DFT results

formula & space group & theory & cell volume per atom [Å³/atom] & experiment \\
\hline
monoclinic Cd$_4$SbPI$_2$ & Pc & r2SCAN+rVV10 & 34 & - \\
trigonal TaBSe$_3$ & P3m1 & r2SCAN+rVV10 & 19 & - \\
cubic CaPtGe & P2$_1$3 & GGA-PBEsol & 22 & CaPtGe (Pnma): volume = 19.59 Å³/atom (diffraction) \\
monoclinic TiRu$_3$O$_8$ & P2$_1$/c & r²SCAN & 11 & - \\